DFT results

MACE-MPA-0 (machine-learned potential) gives ordered ScGa0.5Al0.5O3 (R3) a bulk modulus K of 175 GPa.
EAM (force field) predicts that Fe2Co2PdNi (Cm) has a bulk modulus K of 155 GPa.
PET-MAD-S 1.6 (machine-learned potential) predicts that Li2GeMoSe6 (R-3) has a bulk modulus K of 47 GPa.
PBE+D3(BJ) predicts that Sb (Pm-3m) has a bulk modulus K of 62 GPa. Measurements on Sb (R-3m) find a bulk modulus of 39.7 GPa (298 K, high-pressure X-ray diffraction).
DFT (PBEsol) gives wurtzite GaAs a bulk modulus K of 69 GPa. In the lab, GaAs (zincblende, F-43m) shows a bulk modulus of 74.8 GPa.
MACE-MPA-0 (machine-learned potential) gives TaCo6Ge6 (P6/mmm) a bulk modulus K of 196 GPa.
PET-OMat-S (machine-learned potential) predicts that Ti6GaSn (P-6m2) has a bulk modulus K of 114 GPa.
MACE-MPA-0 (machine-learned potential) predicts that Zn2HfSnO6 (R3) has a bulk modulus K of 131 GPa.
MACE-MPA-0 (machine-learned potential) predicts that Zn3CS (Pmmm) (remark: doubtful: it relaxed to a cell whose proportions differ from the given one's by over 8%) has a bulk modulus K of 54 GPa.
MACE-MPA-0 (machine-learned potential) gives La2MnCoSi2 (P-4m2) a bulk modulus K of 42 GPa.
PET-OMAD-S (machine-learned potential) predicts that Pb5C3Ge2 (R3m) has a bulk modulus K of 56 GPa.
revTPSS predicts that InB3P4 (P-43m) has a bulk modulus K of 120 GPa.
DFT (PBEsol) predicts that GaP (on the lattice of GaAs) has a bulk modulus K of 47 GPa. As measured, unstrained GaP (F-43m) has a bulk modulus of 88.7 GPa.
DFT (PBE) predicts that ordered Si0.5Ge0.5 (P6_3/mmc) has a bulk modulus K of 71 GPa.
DFT (PBE) gives OsPSb (Pmn2_1) a bulk modulus K of 159 GPa.
PET-OMat-S (machine-learned potential) predicts that YAlN2 (P3m1) has a bulk modulus K of 131 GPa.